Cd5 Hg1 Mg4 Te10 (C222)
functional: GGA-PBEsol
excess enthalpy over a mechanical mixture of I$\bar{4}$m2 Mg$_{2}$Cd$_{3}$Te$_{5}$ and I$\bar{4}$m2 Mg$_{2}$Hg$_{3}$Te$_{5}$: 0.945 meV atom⁻¹

C2 P1 S1 V4 (P$\bar{6}$m2)
functional: HSE
calculated VBM–CBM gap: 0.0 eV

Al2 Co8 Ti1 W1 (P3m1), neutral $\mathrm{Co_{Al}}$ (next to 3 Al, 12 Co and 1 Ti), 36-atom cell, from the pure elements
functional: BEEF-vdW
remark: doubtful: it includes the strain energy of another functional's geometry
energy of formation: 1.0 eV

(10$\bar{1}$0) Cl6 Lu1 Na3 surface (R$\bar{3}$), 8.1 Å film
functional: BLYP+D3
electron affinity: 1.8 eV

Fe4 Hf5 Zn1 (P4/mmm)
functional: r²SCAN
unit-cell edge length a: 3.136 Å
lattice constant c: 15.98 Å
volumetric mass density: 12.48 g/cm^3
mean distance to the closest neighbouring atom: 2.719 Å
shortest interatomic distance: 2.706 Å

Hf1 S3 Se1 Ta1, $\mathrm{Nb_{Ta}}$ in a sheet, 1 in 6
functional: r2SCAN+rVV10
remark: doubtful: it includes the strain energy of another functional's geometry
substitutional energy: -0.2 eV

ScSb (P63/mmc)
functional: GGA-PBEsol
E$_{f}$: -1.0 eV per atom
experiment: ScSb (Fm-3m): formation enthalpy = -224 kJ/mol (298 K, direct synthesis calorimetry)

As2 La1 Li3 (P$\bar{3}$m1)
functional: r2SCAN+D3(BJ)
E$_{f}$: -1.2 eV per atom

Ga2Te5 (C2/m), sheet, 1 layer
functional: LDA
electron affinity: 4.3 eV

(100) Ba1 Ga3 Pt1 surface (I4mm), 6.7 Å film
functional: GGA-PBEsol
E$_{vac}$ − E$_{F}$: 3.5 eV

Al3 Cu1 Pt4 Sr2 (P$\bar{4}$m2)
functional: r²SCAN
unit-cell edge length a: 4.357 Å
lattice constant c: 10.20 Å

(11$\bar{2}$0) Cr1 Rb1 Se2 surface (R$\bar{3}$m), 7.6 Å film
functional: mBEEF
largest on-site spin moment: 3.326 Bohr magnetons

Bi1 N2 Sn1 Ti4 (P$\bar{6}$m2)
functional: HISS
D(E) averaged from about 0.4 eV below to about 0.4 eV above E$_{F}$: 0.390 states/eV per atom

HfTa5C6 (P-3m1), neutral Ta-on-Hf antisite, 48-atom cell
functional: r²SCAN
D(E) averaged from about 0.4 eV below to about 0.4 eV above E$_{F}$: 0.287 states/eV per atom

Ba2 Br1 F2 I1 (P4mm), neutral $\mathrm{Vac_{F}}$, 24-atom cell
functional: r2SCAN+D3(BJ)-ATM
calculated max. energy gap near E$_{F}$: 3.281 eV
calculated energy gap between occupied and unoccupied states: 1.013 eV

Sc8InS4 (I4/m), neutral Sc interstitial, 26-atom cell, from the pure elements
functional: r²SCAN
energy of formation: 3.0 eV

CdCl2-type CdBr$_{2}$ (R$\bar{3}$m), isolated sheet, 1 layer
functional: GLLB-SC
calculated smallest valence-to-conduction band gap at the same k-point: 5.528 eV
experiment: bulk CdBr2 (R-3m): optical gap = 4.96 eV (lowest exciton absorption band)

Cd2ZnSe3 (Imm2), Cu substituting for Cd, 1 in 10
functional: HSE
calculated max. energy gap near E$_{F}$: 1.491 eV
calculated energy gap between occupied and unoccupied states: 0.000 eV
experiment: undoped Cd2ZnSe3 (alloy, P63mc): band gap = 1.99 eV (295 K, photoluminescence)

NaCdAs (Pnma)
functional: PET-MAD-S 1.6 (machine-learned potential)
average volume per atom: 23 Å^3/atom
experiment: volume = 22.71 Å³/atom (diffraction)

HfTiN (P3m1)
functional: GGA-PBEsol
D(E) averaged from about 0.2 eV below to about 0.2 eV above E$_{F}$: 0.997 states/eV per atom
⟨v$_{F}$⟩: 2.313 10⁵ m/s
elastic modulus C$_{11}$: 347.2 GPa
elastic modulus C$_{12}$: 58.22 GPa
elastic modulus C$_{13}$: 101.2 GPa
elastic modulus C$_{33}$: 352.3 GPa

MgSc3Ru2 (P4/mmm), (110) surface, 6.8 Å film
functional: optPBE-vdW
E$_{vac}$ − E$_{F}$: 4.0 eV

Ta3V3SiGe2 (P-62m)
functional: r²SCAN
average volume per atom: 15 Å^3/atom

Al4 Cu4 La3 (I$\bar{4}$2m)
functional: LDA
D(E) averaged from about 0.4 eV below to about 0.4 eV above E$_{F}$: 0.577 states/eV per atom

Nb2 Re1 Se8 W1 (Pmm2), $\mathrm{Sb_{Se}}$ (site 3 of 4), 1 in 16
functional: MS-B86bl
D(E) averaged from about 0.4 eV below to about 0.4 eV above E$_{F}$: 0.452 states/eV per atom
net magnetic moment of the simulation cell (spin only): 0.033 Bohr magnetons
largest on-site spin moment: 0.005 Bohr magnetons